[HSE] Sr₂NCl [P6₃/mmc], fixed Ca₂NCl cell: computed band gap = 2.66 eV
[WC] BaAs2InS4 [I222]: computed band gap = 0.00 eV
[MS-PBEl] BaMgPF [P4/nmm], fixed BaMgAsF cell: computed band gap = 2.13 eV
[WC] Al2Ga2GeSb2Te [C2]: computed band gap = 0.57 eV
[HISS] Al₄PAsSb₂ [R3m]: computed band gap = 1.44 eV
[HISS] Ba3SrTa2O9 [P-3m1]: computed band gap = 5.82 eV
[GGA-PBEsol] zinc telluride ZnTe, -1.2% uniaxial strain parallel to [110]: computed band gap = 1.22 eV; vs expt.: unstrained ZnTe (F-43m): band gap = 2.39 eV (2 K)
[HSE] barium ruthenium zinc oxide Ba₂RuZnO₆ [Fm-3m], [111] axis strained by +2%, remaining dimensions unchanged (remark: not the ground state; doubtful: the run may have ended in a false, metastable or unconverged electronic or spin state): computed band gap = 0.00 eV
[DFT-LDA] indium aluminum antimonide InAl₅Sb₆ [P3m1]: computed band gap = 0.53 eV
[SCAN0] Mg3BN3 [P63/mmc], at 8 GPa: computed band gap = 3.60 eV
[LAK] Mg-Nb-Ir-Ni compound MgNbIrNi [F-43m]: computed band gap = 0.00 eV
[evGW0@r²SCAN] chalcopyrite AgInTe₂, biaxially strained by -2.4% in the (100) plane, cell otherwise fixed: computed band gap = 1.03 eV; vs expt.: unstrained AgInTe2 (chalcopyrite, I-42d): band gap = 0.95 eV (thermal gap at 0 K)